| compound | symmetry | system | measured | functional | remark | result |
|---|---|---|---|---|---|---|
| HfNi₄Si₄Zr | Cmmm | uniaxial strain ∥ [010]: -1% | - | DFT-PBEsol | - | longest Zr bond length in the first coordination shell 3.027 angstrom; mean strain normal to the load axis 0.403 % |
| cubic CdTe | - | - | band gap 1.44 eV (cubic, direct) | HSE06@PBE | - | theoretical energy gap 1.26 eV |
| AlGaN₂ | P3m1 | - | - | PET-MAD-S 1.6 (machine-learned potential) | - | arithmetic mean of the Voigt and Reuss shear moduli 118.0 GPa; VRH-averaged elastic modulus E 294.5 GPa; C11 368.7 GPa; C12 125.5 GPa; C13 96.01 GPa; C33 381.9 GPa |
| Mg17NiZn11 | Cm | - | - | DFT-PBE | - | cell volume per atom 18.4 Å^3/atom |
| TlGaPAs | Pmm2 | - | - | r²SCAN+D3(BJ) | without LO-TO splitting | maximum zone-center phonon frequency (no LO-TO splitting) 327 1/cm |
| PtSi₄Ta | Amm2 | - | - | RPBE | doubtful: it includes the strain energy of another functional's geometry | formation energy -0.10 eV per atom |
| rutile-type IrO₂ | - | uniaxial strain ∥ [001]: -1.5% | unstrained IrO2 (P42/mnm): volume 10.68 Å³/atom (diffraction) | PET-OMat-S (machine-learned potential) | - | cell volume per atom 10.9 Å^3/atom |
| AlBN₂ | P3m1 | biaxially strained by -3% in the (0001) plane | - | GW (G0W0 from PBEsol) | - | theoretical energy gap 5.11 eV |
| HfTi2N3 | P-3m1 | - | - | PET-OMat-S (machine-learned potential) | - | cell volume per atom 10.4 Å^3/atom |
| WSe3 | P-421m | -1.6% biaxial strain in the (001) plane | - | DFT-HSE06 | doubtful: the step to a band edge, which was taken from another method's bands, may not hold here | theoretical energy gap 0.65 eV |
| CoIr | C2/m | - | - | MACE-MPA-0 (machine-learned potential) | - | formation energy 0.02 eV per atom |
| HfVNiSi4 | Cmcm | - | - | DFT-PBE | - | cell volume per atom 14.2 Å^3/atom |
| hexagonal GeSb₄Te₇ | - | uniaxial strain ∥ [0001]: +1% | - | DFT (LDA) | - | cell volume per atom 30.1 Å^3/atom |
| RuScZn₂ | Fm3̄m | - | - | r²SCAN+SOC | - | cell volume per atom 15.1 Å^3/atom |
| AgLa₃S₇Si | P6₃ | - | - | DFT-HSE06 | - | theoretical energy gap 2.95 eV |
| MoN₂Zr | R3̄m | - | - | DFT-PBE | - | a-axis length 3.198 angstrom; unit-cell parameter c 15.04 angstrom; crystallographic density D_x 8.051 g/cm3; average nearest-neighbour interatomic distance 2.228 angstrom |
| AlAs₃InSc | Imm2 | - | - | DFT-PBE | - | theoretical energy gap 0.83 eV |
| HgSTe₅Zn₅ | Cm | - | - | GLLB-SC | - | theoretical energy gap 1.11 eV |
| O₄SiSn | F4̄3m | - | - | DFT-r2SCAN | doubtful | hole conductivity effective mass (directional harmonic mean) 2.584 m0 |
| Li2MgPb | Fm-3m | - | - | revPBE | - | lowest ω_opt(Γ) (< 0 if imaginary) 121.0 1/cm |
| Si₂TiV | Pmmm | under +1.2% shear between [100] and [010] | - | DFT-r2SCAN | - | average nearest-neighbour interatomic distance 2.533 angstrom; distance from vanadium to the closest atom in its first coordination shell 2.533 angstrom; longest V bond length in the first coordination shell 2.815 angstrom |
| BLiS₂ | R3m | constrained to the LiBSe₂ lattice | - | DFT-PBEsol | without LO-TO splitting | maximum zone-center phonon frequency (no LO-TO splitting) 899 1/cm |
| Mg₂O₆SiSn | R3 | uniaxial strain ∥ [0001]: +1.2% | - | MACE-MPA-0+D3(BJ) (machine-learned potential) | - | energy relative to the unstrained structure 1.155 meV per atom; uniaxial stress (tension positive) 2.982 GPa |
| S₆SnTi₂ | P3̄m1 | - | - | PBE+D3(BJ) | - | cell volume per atom 19.7 Å^3/atom |